PBEsol run on silver thioarsenate (I-42m), (1 0 0) slab, 8.4 Å film finished: ionization energy = 5.72 eV
PBEsol run on Ta2NbRh2Co7 (P4mm), neutral V_{Nb} center, 48-atom cell finished: density of states within about 0.4 eV of the Fermi level = 1.204 states/eV per atom
HSE06 run on CoGe2 (C2/m), (100) surface, 3.6 Å film finished: theoretical band gap = 0.00 eV; vs expt.: bulk CoGe2 (phase not stated): band gap 0 eV (metallic, no gap)
HISS run on Pd5Se (C2/m), (0 1 0) slab, 4.3 Å film (remark: doubtful: it includes the strain energy of another functional's geometry) finished: surface energy = 0.93 J/m2
LDA run on C15 NpNi2, Fe_{Ni} center, 25% Fe (remark: doubtful) finished: density of states within about 0.4 eV of the Fermi level = 1.941 states/eV per atom, spin polarisation near the Fermi level = 31.59 %, net spin moment of the cell = 4.728 μB, largest spin moment on one atom = 2.166 μB
GW (G₀W₀@r2SCAN) run on anatase titania finished: theoretical widest gap near the Fermi level = 3.778 eV, theoretical gap between filled and empty levels = 3.778 eV; vs expt.: band gap 3.2 eV (anatase)
OFR2 run on Hf9Ta2NbO3 (P-3m1) (remark: doubtful: it includes the strain energy of another functional's geometry) finished: energy of mixing from Hf3NbO and Hf3TaO in the Pm-3m structure = -0.177 meV/atom
MACE-MPA-0 (machine-learned potential) run on β-osmium tetraphosphide, (0 0 1) slab, 18.7 Å film finished: surface energy = 1.53 J/m2
HSE06 run on SrLa2O4 (Fd-3m), Se_{O} center, 1 in 16 finished: lattice constant a = 10.41 Å, mean distance from the doped site to its 4 nearest neighbours = 2.933 Å, change in volume per atom = 3.193 %
r²SCAN run on La2InGe (Amm2), (0 1 0) slab, 9.2 Å film finished: density of states within about 0.2 eV of the Fermi level = 1.036 states/eV per atom
PBEsol run on PdIn2 (Fddd), (0 1 0) slab, 12.3 Å film finished: density of states within about 0.2 eV of the Fermi level = 0.428 states/eV per atom
PET-MAD-S 1.6 (machine-learned potential) run on Rh2CuAl (Fm-3m), (1 1 0) slab, 8.3 Å film finished: surface energy = 2.17 J/m2